Task: estimate the HSE06 result for a neutral Ta antisite on the W site (Ta_W) (next to 3 Mo, 4 Ta and 1 W) in Ta3W4Mo2 intermetallic [P-3m1, No. 164] (36-atom host supercell).
Answer: N(E) within ~0.4 eV of EF 0.455 states/eV per atom

Q: What does r2SCAN+D3(BJ) give for a neutral vacant Sr site (Va_Sr) (site 1 of 2) in strontium gold phosphide (Sr8AuP5) [I-4, No. 82] (28-atom host supercell, chemical potentials taken from the elemental phases)?
A: The E_form is 4.40 eV.

Q: What does r²SCAN give for Sn5Ge3Si4 [P3m1, No. 156]?
A: The lattice constant a is 4.204 Å and the c-axis length is 20.96 Å.

Task: estimate the LDA result for indium bismuth antimonide (In4Bi3Sb) [I4mm, No. 107].
Answer: N(E) within ~0.4 eV of EF 0.341 states/eV per atom

Task: estimate the r²SCAN result for Al [R-3m].
Answer: lattice constant a 2.820 Å, c-axis length 20.93 Å, theoretical density 2.798 g/cm3, average nearest-neighbor distance ⟨dNN⟩ 2.820 Å and closest atom–atom distance 2.820 Å
When Al (fcc, Fm-3m) is measured, the density is 2.7 g/cm³.

Q: What does HSE06 give for a neutral interstitial O atom (O_i) in yttrium indium aluminum nitride (Y2InAlN4) [Pm, No. 6] (32-atom host supercell)?
A: The largest displacement magnitude among host-lattice atoms is 0.652 Å.

Task: estimate the r2SCAN+SOC result for a neutral vacant vanadium site (Va_V) (6-fold site) in hexagonal Laves phase V2Ta (Ta-rich limit, 36-atom supercell).
Answer: E_form 2.65 eV

Q: What does WC give for the (001) surface plane of PdHg intermetallic [P213, No. 198] (10.4 Å thick film)?
A: The N(E) within ~0.2 eV of EF is 0.318 states/eV per atom.

Task: estimate the HISS result for elemental iron [Fm-3m, No. 225].
Answer: highest spin moment of any atom 2.999 μ_B
Experiment gives Fe (γ, Fm-3m) an ordered moment of 0.7 μB (for Fe, neutron diffraction).

Q: What does r²SCAN give for a substitutional C impurity at the N site (C_N) (site 2 of 7) in yttrium scandium aluminum nitride (YSc5AlN7) [Cm, No. 8] (1 of 14 replaced)?
A: The substitution energy is 3.89 eV.

Task: estimate the r²SCAN result for LaHfAu2Ga2 intermetallic [P-6m2, No. 187].
Answer: formation enthalpy -0.73 eV per atom

Task: estimate the PBEsol result for Pu2O3 [P-3m1].
Answer: highest spin moment of any atom 4.181 μ_B
Measurements on it find an ordered moment of 0.6 μB (for Pu, below 19 K, by neutron diffraction, on a polycrystal).

Q: What does EV93 give for the (10-10) surface of Fe5Si [P-3m1] (6.8 Å film)?
A: The calculated band-gap energy is 0.00 eV.

Q: What does PBEsol give for yttrium telluride (Y5Te) [P4/mmm, No. 123] (remark: without LO-TO splitting)?
A: The top zone-centre optical mode is 160 cm^-1.

Task: estimate the r²SCAN result for a neutral vacant S site (Va_S) (site 1 of 2) in barium lanthanum manganese sulfide (BaLaMn2S5) [P4/mmm, No. 123] (36-atom host supercell, chemical potentials taken from the elemental phases) (remark: not the ground state; doubtful).
Answer: E_form 2.27 eV

Task: estimate the PBEsol result for the (001) surface plane of CaIn3Bi2 intermetallic [C2/c, No. 15] (17.9 Å thick film) (remark: doubtful: the cells may differ in a second way, such as a distortion that only some of them made, so their differences needn't come from the stated change).
Answer: surface formation energy 0.49 J/m2